BiInNa2Te4 [P2/m] by HSE → theoretical band-gap energy 0.55 eV
C17H19MnO2 [P-1] by HSE → theoretical band-gap energy 4.09 eV
calcium ferrite-type strontium indate by HSE → theoretical band-gap energy 3.46 eV [observed: band gap 3.67 eV (orthorhombic, powder, diffuse reflectance)]
FHfN [Pmmn] by r²SCAN+rVV10 → theoretical band-gap energy 2.69 eV